DFT results

roquesite (copper indium disulfide), thallium dopant on an indium site (Tl_In), 1 of 8 replaced by r2SCANh => theoretical widest gap in the density of states around E_F 0.775 eV, theoretical E_LUMO − E_HOMO 0.775 eV; vs measured: undoped CuInS2 (I-42d): band gap 1.55 eV (bulk)
MgCdZn2O4 (P-42m), neutral magnesium vacancy defect (Vac_Mg), 32 atoms per supercell by r2SCAN => theoretical widest gap in the density of states around E_F 1.323 eV, theoretical E_LUMO − E_HOMO 0.000 eV
In3Ga2AlN6 (R3) by r2SCAN+rVV10 => theoretical widest gap in the density of states around E_F 0.932 eV, theoretical E_LUMO − E_HOMO 0.932 eV
Cd5HgSe6 (Cm) by HISS => theoretical widest gap in the density of states around E_F 1.603 eV, theoretical E_LUMO − E_HOMO 1.603 eV
KIBr2 (R-3m), tellurium dopant on a bromine site (Te_Br), 1 of 14 replaced by r2SCAN+rVV10 (remark: doubtful) => theoretical widest gap in the density of states around E_F 0.723 eV
rhombohedral lanthanum gallium oxide (R-3c), phosphorus dopant on an oxygen site (P_O), 4.17% P doping by DD-RSH-CAM => theoretical widest gap in the density of states around E_F 2.137 eV, net spin magnetic moment per cell 1 μ_B, largest local spin magnetic moment μ_spin 0.334 μ_B; vs measured: undoped LaGaO3 (Pnma): band gap 4.4 eV
SrPtH4 (Immm) by HSE06 => theoretical widest gap in the density of states around E_F 2.458 eV, theoretical E_LUMO − E_HOMO 2.458 eV
KSrNb2O6F (Immm) by optB88-vdW => theoretical widest gap in the density of states around E_F 1.909 eV, theoretical E_LUMO − E_HOMO 1.909 eV
RbHgGaF6 (P312) by HISS => theoretical widest gap in the density of states around E_F 6.164 eV, theoretical E_LUMO − E_HOMO 6.164 eV
beta-YPS (C2/m) by M06-2X => theoretical widest gap in the density of states around E_F 8.999 eV, theoretical E_LUMO − E_HOMO 8.999 eV
KScS2 (R-3m), chlorine dopant on a sulfur site (Cl_S), 1 of 14 replaced by PBEsol => theoretical widest gap in the density of states around E_F 1.814 eV, theoretical E_LUMO − E_HOMO 0.000 eV
Li4Ca2MgSi2N6 (C2/m) by LDA => theoretical widest gap in the density of states around E_F 3.183 eV, theoretical E_LUMO − E_HOMO 3.183 eV
alpha-Zn3P2 (P42/nmc) by HSE06 => theoretical widest gap in the density of states around E_F 1.194 eV, theoretical E_LUMO − E_HOMO 1.194 eV; vs measured: band gap 1.5 eV (300 K, direct)
InGa5P4As2 (C222) by TASK => theoretical widest gap in the density of states around E_F 2.060 eV, theoretical E_LUMO − E_HOMO 2.060 eV
Ag2HgSnSe4 (Pmn2_1), molybdenum dopant on a silver site (Mo_Ag), 1 of 8 replaced by r2SCAN => theoretical widest gap in the density of states around E_F 0.322 eV, theoretical E_LUMO − E_HOMO 0.322 eV
wolframite indium orthoniobate, aluminum dopant on an indium site (Al_In), 12.5% Al doping by HSE06 => theoretical widest gap in the density of states around E_F 4.858 eV, theoretical E_LUMO − E_HOMO 4.858 eV
LuSi2NbO8 (I-4), neutral Lu vacancy, 60-atom cell by HSE06 => theoretical widest gap in the density of states around E_F 2.656 eV, theoretical E_LUMO − E_HOMO 0.242 eV, net spin magnetic moment per cell 3 μ_B, largest local spin magnetic moment μ_spin 0.373 μ_B
AgAuGa2Se4 (I-4), magnesium dopant on a silver site (Mg_Ag), 1 of 5 replaced by HSE06 => theoretical widest gap in the density of states around E_F 0.781 eV, theoretical E_LUMO − E_HOMO 0.000 eV
La2MoO6 (I4_1/acd), platinum dopant on a molybdenum site (Pt_Mo), 1 of 4 replaced by M05 (remark: doubtful) => theoretical widest gap in the density of states around E_F 2.299 eV; vs measured: La2MoO6 (I41/acd): optical gap 3.65 eV (at an unstated temperature, by reflection spectroscopy, on a powder)
Zr3Ge2SiN8 (Imm2), neutral germanium vacancy defect (Vac_Ge), 28 atoms per supercell by GW (G0W0 from r2SCAN) (remark: doubtful: the cell, or its vacuum, may be too small for this result) => theoretical widest gap in the density of states around E_F 2.156 eV, theoretical E_LUMO − E_HOMO 2.156 eV
K2CrOF5 (C2/c) by r2SCAN => theoretical widest gap in the density of states around E_F 1.689 eV, theoretical E_LUMO − E_HOMO 1.689 eV
Bi3TaO7 (C222_1), titanium dopant on a tantalum site (Ti_Ta), 1 of 4 replaced by SOGGA => theoretical widest gap in the density of states around E_F 2.168 eV, theoretical E_LUMO − E_HOMO 0.000 eV
PbCd5S3Te3 (Cm), neutral Pb-on-Cd antisite (site 4 of 5), 36-atom cell by HSE06 => theoretical widest gap in the density of states around E_F 1.732 eV, theoretical E_LUMO − E_HOMO 1.732 eV
CaBe2N2 (I4/mcm), arsenic dopant on a nitrogen site (As_N), 1 of 16 replaced by r2SCAN0 => theoretical widest gap in the density of states around E_F 3.987 eV, theoretical E_LUMO − E_HOMO 3.987 eV